DFT results

Task: estimate the GGA-PBEsol result for Mg4Co [I4/m].
Answer: calculated band gap 0.00 eV

Task: estimate the HSE06 result for Sn3Ge5 [P-4m2].
Answer: calculated band gap 0.00 eV

Q: What does HSE06 give for YLuPSbO8 [I-4m2]?
A: The calculated band gap is 4.78 eV.

Task: estimate the HISS result for In2CuAu [Amm2] (remark: doubtful: it relaxed to a cell whose proportions differ from the given one's by over 8%).
Answer: calculated band gap 0.00 eV

Task: estimate the M11 result for LaYCu2S4 [P-3m1] (under biaxial strain of +1.5% in the (11-20) plane).
Answer: calculated band gap 7.61 eV

Task: estimate the r²SCAN result for YAgSe2 [P2/m].
Answer: calculated band gap 1.93 eV

Task: estimate the HISS+SOC result for 1T-SnSe2 [P-3m1].
Answer: calculated band gap 1.44 eV
Experiment gives it a band gap of 1.0 eV (CdI2 type (C6), indirect).

Task: estimate the DD-r²SCANH result for Mg3CdO4 [Cmmm].
Answer: calculated band gap 5.23 eV

Q: What does HSE06 give for TaMoSiC3 [P3m1]?
A: The calculated band gap is 0.00 eV.

Task: estimate the HSE06 result for Na2AgP [Cmcm].
Answer: calculated band gap 1.22 eV

Task: estimate the GGA-PBEsol result for La3Ga2 [I4/mmm] (+1.5% biaxial strain in the (001) plane).
Answer: calculated band gap 0.00 eV

Task: estimate the WC result for HfNb2RuN4 [P3m1].
Answer: calculated band gap 0.00 eV

Task: estimate the HSE06 result for MgZn5O6 [P-3m1] (+1% strain applied along the [0001] axis).
Answer: calculated band gap 3.08 eV

Q: What does GW (G0W0@HSE06) give for InGaSTe2 [Cc] (under biaxial strain of -1.5% in the (001) plane)?
A: The calculated band gap is 2.46 eV.

Q: What does HSE06 give for rock-salt CaTe [Fm-3m]?
A: The calculated band gap is 2.34 eV.
Experiment gives it an optical gap of 4.1 eV.

Q: What does AM05 give for Nb2AuC [R-3m] (+1.5% biaxial strain in the (10-10) plane)?
A: The calculated band gap is 0.00 eV.